Si₂GeSn (space group P-4m2, tetragonal), (001) biaxial strain, ε = +2%
functional: PET-MAD-S 1.6 (machine-learned potential)
remark: without LO-TO splitting
ω_max(Γ): 365 cm-1

AlZn (space group Pmma)
functional: vdW-DF-cx
DOS near E_F (about ±0.2 eV): 0.383 states/eV per atom

SbVSe₄, 2D sheet
functional: PBE+rVV10L
remark: not the ground state
magnetic moment: 0.16 Bohr magnetons per atom

ZrW₃Si₄ (space group Cmc2₁, orthorhombic)
functional: DFT (r2SCAN)
density ρ: 10.50 g/cm^3
nearest-neighbor distance averaged over all atoms: 2.508 angstrom
cell length a: 8.227 angstrom
lattice parameter b: 9.671 angstrom
unit cell dimension c: 6.004 angstrom
average distance from the W site to its 7 nearest neighbors: 2.599 angstrom

MgZn₅O₆ (space group Cm, monoclinic), (001) biaxial strain, ε = -0.75%
functional: DFT (PBE)
calculated minimum vertical band gap: 1.072 eV

YGe2SbSe5 (space group P3m1)
functional: rev-vdW-DF2
cell volume per atom: 25.2 Å³ per atom

B1 SiC
functional: r2SCAN+rVV10
DOS near E_F (about ±0.2 eV): 0.116 states/eV per atom

PrMn₄Co₈ (space group I4/mmm, tetragonal)
functional: DFT (PBE)
cell volume per atom: 12.5 Å³ per atom

CoCu (space group P63/mmc)
functional: BLYP
cell volume per atom: 11.8 Å³ per atom

LiFeP2O7 (space group P21)
functional: DFT (r2SCAN)
maximum site-projected spin moment: 4.220 μB
experiment: ordered moment 4.6 μB (for Fe, at 1.5 K)

KCrH₃ (space group Pm-3m, cubic)
functional: PET-OMat-S (machine-learned potential)
formation energy per atom: 0.00 eV atom⁻¹

K3NbO8 (space group I-42m)
functional: DFT (PBE)
softest optical mode frequency at q = 0 (negative if unstable): 28.77 cm-1
⟨ε_∞⟩: 2.681
isotropically averaged refractive index n(λ → ∞): 1.637
linear birefringence (e-ray index minus o-ray index): -0.007

Pb5SSe4 (space group R3m)
functional: DFT (PBEsol)
density ρ: 6.439 g/cm^3
nearest-neighbor distance averaged over all atoms: 2.818 angstrom
cell length a: 4.154 angstrom
unit cell dimension c: 71.64 angstrom
average distance from the Pb site to its 4 nearest neighbors: 2.938 angstrom

Ta₂MoRu₃Si₃ (space group Amm2, orthorhombic)
functional: rev-vdW-DF2
cell volume per atom: 14.5 Å³ per atom

zinc-blende BP (space group F-43m), -1.5% biaxial strain in the (111) plane
functional: GFN1-xTB (tight binding)
cell volume per atom: 11.7 Å³ per atom
experiment: unstrained BP (F-43m): volume 11.77 Å³/atom (diffraction)

YAlO3 (space group R-3c), +1.5% biaxial strain in the (0001) plane
functional: PET-MAD-S 1.6 (machine-learned potential)
elastic strain energy: 7.101 meV atom⁻¹
mean in-plane stress (negative in compression): 7.285 GPa